Within HSE06+D3, GeI3 in R-3 (-3% (10-10) biaxial strain) is found to have a V/N of 44.5 Å³ per atom.

Within DFT (r2SCAN), MgTe in F-43m (-1.5% uniaxial strain along [111]) is found to have a V/N of 33.5 Å³ per atom. When unstrained MgTe (P63mc) is measured, the volume is 32.42 Å³/atom (diffraction).